First-principles data

| compound | space group | case | functional | remark | result | experimental value |
|---|---|---|---|---|---|---|
| tetragonal O5SnW | I4mm | - | LDA+U | - | calculated band-gap energy 2.12 eV | - |
| CoPd2Si6 | I4/mmm | - | PET-OMat-S (machine-learned potential) | without LO-TO splitting | top zone-centre optical mode 364 cm^-1 | - |
| monoclinic LiYO2 | P21/c | -2.4% biaxial strain in the (001) plane | GLLB-SC | - | CBM effective mass 0.54 m_0 | - |
| rhombohedral Na3S3Sb | R3c | at a pressure of 4 GPa | GGA-PBEsol | - | hole effective mass mh* harmonically averaged over directions 0.653 m_0 | - |
| Br6GeHg | - | isolated sheet | r²SCAN | - | mean distance to the closest neighbouring atom 2.542 Å; thickness d from the bottommost to the topmost atom 2.965 Å; length of lattice vector a 6.801 Å; mean bond length between the Hg site and its 6 nearest neighbours 2.820 Å | - |
| trigonal AsCdClSi | P3m1 | using the CdSiSbCl cell parameters | rev-vdW-DF2 | - | mean density of states in a window of roughly ±0.2 eV centred on EF 0.368 states/eV per atom | - |
| tetragonal Co5Fe4Ni | P4/mmm | - | GGA-PBEsol | - | E_form 0.01 eV per atom | - |
| rhombohedral Fe3Li3O8Pd | R-3m | under biaxial strain of +0.8% in the (0001) plane | MACE-MPA-0 (machine-learned potential) | - | average volume per atom 10.6 Å^3/atom | - |
| ZrTiO4 | P2/c | +1% biaxial strain in the (010) plane | GGA-PBE | - | strain energy 1.481 meV per atom; half-trace of the in-plane stress tensor (compression negative) 1.819 GPa | - |
| monoclinic ordered In0.5Ga0.5P | Cm | +1.5% uniaxial deformation along [100], cell otherwise fixed | GGA-PBE | - | CBM effective mass 0.06 m_0 | In0.5Ga0.5P (alloy, F-43m): electron mass = 0.092 m_e (film, optically detected cyclotron resonance) |
| cubic B6Ba | Pm-3m | under biaxial strain of -2.4% in the (110) plane | PET-OMAD-S+D3(BJ) (machine-learned potential) | - | average volume per atom 10.3 Å^3/atom | unstrained B6Ba (Pm-3m): volume = 11.11 Å³/atom (diffraction) |
| tetragonal H6HgPb2 | I4/mmm | - | PET-OMAD-S (machine-learned potential) | - | softest optical mode frequency at q = 0 (negative if unstable) -515.9 cm^-1 | - |